Computed values

PBE predicts that intermetallic Nd2CoNiGa2 [Pmc21] has a volume of 19.2 Å³ per atom.

r2SCAN predicts that As1 H1 Rh1 Sr1 [P4/nmm] has a volume of 17.9 Å³ per atom.

HSE06 gives Li5CuF6 [C2/m] a volume of 8.8 Å³ per atom.

r2SCAN predicts that intermetallic YNiZn4 [P-6m2] has a volume of 15.8 Å³ per atom.

r2SCAN gives intermetallic YCoAl4 [Pmma] a volume of 16.8 Å³ per atom.

r2SCAN+rVV10 gives TcCl4 (technetium tetrachloride) [Fdd2] a volume of 22.8 Å³ per atom. Experimentally, TcCl4 (Pbca) has a volume of 24.69 Å³/atom (diffraction).

r2SCAN+U predicts that the magnesium nickel oxide Mg6NiO8 [Fm-3m] has a volume of 9.6 Å³ per atom.

r2SCAN gives Tc2OsC [P3m1] a volume of 11.9 Å³ per atom.

r2SCAN+rVV10 predicts that B1 Li2 N2 Na1 [I4/mmm] has a volume of 10.3 Å³ per atom.

r2SCAN predicts that the lutetium thorium sulfide Lu2ThS4 [Cmmm] has a volume of 23.1 Å³ per atom.

r2SCAN gives Cs2Ce(PO4)2 [P-3] a volume of 20.3 Å³ per atom.

PBE gives ZrVGe [I4/mmm] a volume of 17.0 Å³ per atom.

r2SCAN+rVV10 gives the potassium iron sulfide KFe2S2 [I4/mmm] a volume of 18.9 Å³ per atom.

r2SCAN gives ZrTiPb [I4/mmm] (no spin) a volume of 21.6 Å³ per atom.

r2SCAN gives the lithium nickel gallium germanide Li4Ni3GaGe2 [R3m] a volume of 12.0 Å³ per atom.

r2SCAN predicts that RaBaCoF6 [I4mm] has a volume of 15.5 Å³ per atom.